{"formula": "MgSc2S4 thiospinel", "xc": "r2SCAN", "density [g/cm³]": 2.66, "energy above competing phases [meV/atom]": -14, "cohesive energy [eV/atom]": 5.15}
{"formula": "ordered LiBa0.5Sr0.5PO4", "sg": "P-3, No. 147", "xc": "r2SCAN", "net magnetic moment [μB/atom]": 0.00}
{"formula": "Li2CoSiO4", "sg": "I-4, No. 82", "case": "double counting: following, kelvin: 1200", "xc": "PBEsol+DMFT at 1200 K", "magnetic ions' share of the states at the poorer edge of the gap by DMFT, taken as 0 if there is no gap or a wide band sets it [%]": 88}
{"formula": "Li4CoO2F3", "sg": "R-3m", "xc": "HSE06", "computed least direct gap [eV]": 4.61}
{"formula": "Na2W4O13", "sg": "Cm, No. 8", "xc": "HSE06", "computed band gap [eV]": 2.44, "expt.": "Na2W4O13 (P-1): band gap 3.1 eV"}
{"formula": "LuNi4Au", "sg": "F-43m, No. 216", "xc": "r2SCAN", "net magnetic moment [μB/atom]": 0.21}
{"formula": "KNH2", "sg": "P2_1/m, No. 11", "case": "gap: G0W0, wavelength: 589, thickness: 500", "xc": "r²SCAN with independent particles and G0W0's gap, at long wavelengths", "long-wave refractive index by independent particles": 1.53, "long-wave birefringence by independent particles": 0.057}
{"formula": "Tl2CuMnFeS4", "sg": "P4222", "xc": "r²SCAN+rVV10", "lead of parallel spins over the best other order [meV per magnetic atom]": -312}
{"formula": "ScMn2Ga3", "sg": "P4/mmm, No. 123", "xc": "r2SCAN", "largest atomic moment [μB]": 3.55, "magnetisation [T]": 0.00, "size of the spin polarisation at Fermi level [%]": 0.0, "lead of parallel spins over the best other order [meV per magnetic atom]": -59}
{"formula": "Ta2VCo", "sg": "Fm-3m, No. 225", "xc": "r2SCAN", "formation energy [eV/atom]": -0.07}
{"formula": "KV3O6", "sg": "C2/c", "xc": "r²SCAN+U", "largest atomic moment [μB]": 1.38, "magnetisation [T]": 0.00, "lead of parallel spins over the best other order [meV per magnetic atom]": -2}
{"formula": "NaFeF3", "sg": "R-3, No. 148", "xc": "PBE", "density [g/cm³]": 3.32, "energy above competing phases [meV/atom]": 74, "cohesive energy [eV/atom]": 4.13}
{"formula": "Li2ZrTeO6", "sg": "R3, No. 146", "xc": "evGW0", "computed band gap [eV]": 5.91, "expt.": "band gap 4.06 eV"}
{"formula": "NbS", "sg": "P-6m2, No. 187", "xc": "PBE", "computed band gap [eV]": 0.00}
{"formula": "LiAuF6", "sg": "R-3c, No. 167", "xc": "r2SCAN", "density [g/cm³]": 5.23, "energy above competing phases [meV/atom]": 23, "cohesive energy [eV/atom]": 2.90}
{"formula": "Bi2CdFeO6", "sg": "R3, No. 146", "xc": "r²SCAN with spin-orbit coupling in second variation", "orbital moment of the most magnetic atom in r2SCAN [μB]": 0.013}